DFT (PBE) gives monoclinic ordered Cd2Sb3I0.5Cl0.5 (space group C2) an atomic volume of 34.6 Å³/atom. RPBE gives zinc-blende GaAs (space group F-43m) (-1.5% biaxial strain in the (001) plane) an atomic volume of 24.2 Å³/atom. Experimentally, unstrained GaAs (F-43m) has a volume of 22.59 Å³/atom (diffraction). DFT (PBE) predicts that YLuO3 (space group R32) (-2% biaxial strain in the (11-20) plane) (remark: doubtful) has a hole effective mass (harmonic mean over directions) of 1.937 m_e. r2SCAN meta-GGA predicts that GePb3C3Sn (space group Pmm2) (-0.75% uniaxial strain along [100]) has a distance from tin to the furthest atom in its first coordination sphere of 2.237 Å and an average lateral strain of 0.194 %. DFT (PBEsol) predicts that beta-manganese(IV) oxide (space group P42/mnm) (-0.5% equibiaxial strain in (100)) has a c-axis length of 2.832 Å, a calculated density of 5.278 g/cm3, an average nearest-neighbor distance ⟨d_NN⟩ of 1.872 Å, a shortest Mn–neighbor distance in the first coordination shell of 1.872 Å, a distance from manganese to the furthest atom in its first coordination sphere of 1.885 Å and a strain component in the direction normal to (100) of 0.794 %. In the lab, unstrained MnO2 (pyrolusite, P42/mnm) shows a = 4.38, c = 2.85 Å (powder, XRD) and a density of 5 g/cm³. DFT-LDA predicts that hexagonal ordered Si0.5Sn0.5 (space group P63mc) has an E_form of 0.16 eV atom⁻¹. DFT-LDA gives monoclinic As3Ga5InSb3 (space group Cm) a calculated band-gap energy of 0.00 eV. PET-OMat-S (machine-learned potential) predicts that tetragonal NiPt2Re (space group P4/mmm) has a lowest optical phonon frequency at Γ (imaginary shown as negative) of 72.47 cm⁻¹. mBJ gives insoluble anhydrite (anhydrous calcium sulfate) (uniaxial strain ∥ [100]: -0.8%) a calculated band-gap energy of 8.35 eV. DFT (PBEsol) gives cubic Al3Sn (space group Pm-3n) (keeping the Zr3Sn lattice) (remark: without LO-TO splitting) a highest optical phonon frequency at Γ of 281 cm⁻¹. DFT (PBEsol) gives cubic PdSnY (space group F-43m) a DOS within ~0.2 eV of E_F of 1.168 states/eV per atom, an avg. Fermi velocity v_F of 2.732 10⁵ m/s, a G_VRH of 28.98 GPa, a Young's modulus (Voigt–Reuss–Hill average) of 78.74 GPa, an elastic stiffness coefficient c11 of 147.0 GPa and an elastic stiffness coefficient c12 of 65.45 GPa. DFT (PBE) predicts that rutile ZnF2 (space group P42/mnm) (remark: without LO-TO splitting) has a highest optical phonon frequency at Γ of 480 cm⁻¹. In experiments on it, the highest zone-centre phonon is 522 cm⁻¹ (rutile, B2g Raman). r2SCAN+D4 predicts that rhombohedral ordered In0.5Ga0.5S (space group R3m) (keeping the InGaSe2 lattice) has a calculated band-gap energy of 0.87 eV. rev-vdW-DF2 gives rhombohedral zinc silicon diphosphide (ZnSiP2) (space group R3m) a calculated density of 3.336 g/cm3, an average nearest-neighbor distance ⟨d_NN⟩ of 2.258 Å, a lattice parameter a of 3.801 Å, a c-axis length of 18.55 Å and a mean Zn-site bond distance (CN = 3) of 2.288 Å. When ZnSiP2 (chalcopyrite, I-42d) is measured, the density is 3.393 g/cm³ (single crystal, 298 K, X-ray density). PET-MAD-S 1.6 (machine-learned potential) predicts that C11b moly disilicide (uniaxial strain ∥ [001]: -1.2%) (remark: without LO-TO splitting) has a highest optical phonon frequency at Γ of 442 cm⁻¹. Experimentally, unstrained MoSi2 (I4/mmm) has a highest zone-centre phonon of 440 cm⁻¹ (Raman scattering). DFT (PBE) gives rhombohedral ordered VS1.75Se0.25 (space group R3m) an atomic volume of 18.1 Å³/atom. rev-vdW-DF2 predicts that CdCl2-type nickelous chloride has a calculated band-gap energy of 0.99 eV. In the lab, it shows a band gap of 4.7 eV. PBE+D3(BJ) gives Ga4Al4N7As (space group Pm) a DOS within ~0.4 eV of E_F of 0.053 states/eV per atom. MACE-MPA-0 (machine-learned potential) predicts that Na2CdSiO4 (space group C2221) has a bulk elastic modulus of 64 GPa. DFT-LDA gives hexagonal BiSbTe4 (space group P-6m2) a DOS within ~0.2 eV of E_F of 0.707 states/eV per atom. PET-OMAD-S+D3(BJ) (machine-learned potential) predicts that zinc-blende gallium(III) antimonide has an atomic volume of 27.5 Å³/atom. DFT (PBEsol) predicts that cubic Ge3V (space group Pm-3n) has a lattice parameter a of 5.019 Å, a calculated density of 7.061 g/cm3 and an average nearest-neighbor distance ⟨d_NN⟩ of 2.584 Å. r2SCAN meta-GGA gives hexagonal C3N3Nb2Ta4 (space group P-62m) a DOS within ~0.4 eV of E_F of 0.476 states/eV per atom. PBE0@PBE gives BC2P (space group P2221) a calculated smallest direct gap of 2.272 eV. r2SCAN meta-GGA gives trigonal Si5Sn (space group P3m1) (remark: doubtful: the gap is so narrow that the bands may be inverted) an electron effective mass of 0.29 m_e. optB88-vdW predicts that HfNbCSi (space group R3m) has an atomic volume of 15.0 Å³/atom. r2SCAN meta-GGA predicts that trigonal C2Mo3N2Zr (space group P-3m1) (+1% equibiaxial strain in (11-20)) has a DOS within ~0.2 eV of E_F of 0.390 states/eV per atom, a ΔE vs. the undeformed cell of 4.229 meV atom⁻¹ and an average in-plane normal stress (+ tensile, − compressive) of 5.947 GPa. PBE+D2 predicts that wurtzite aluminium arsenide (space group P63mc) (-1.5% equibiaxial strain in (0001)) has a ΔE vs. the undeformed cell of 5.334 meV atom⁻¹ and an average in-plane normal stress (+ tensile, − compressive) of -2.575 GPa. DFT (PBEsol) gives a 2D sheet of CdSSeSn (under an in-plane biaxial strain of +1.6%) (remark: without LO-TO splitting) a highest optical phonon frequency at Γ of 276 cm⁻¹. HSE06 hybrid DFT predicts that monoclinic ordered In0.75Ga0.25N (space group Cm) (ordered Cm structure with 46% unlike-atom pairs) (remark: doubtful: it includes the strain energy of another functional's geometry) has an energy difference ΔE with respect to the Cm arrangement having 42% dissimilar-atom pairs of -12.88 meV atom⁻¹. PBEsol+U predicts that a 2D sheet of ordered W0.5Mo0.5O3 (uniaxial Δa/a_0 = +1%, with a the shortest lattice vector) has a hole effective mass (harmonic mean over directions) of 1.198 m_e. DFT-LDA gives monoclinic ordered GeS0.25Se0.5Te0.25 (space group Pm) a hole effective mass (harmonic mean over directions) of 0.331 m_e, a G_VRH of 21.11 GPa, a Young's modulus (Voigt–Reuss–Hill average) of 53.33 GPa and a Poisson's ratio (Voigt–Reuss–Hill average) of 0.263.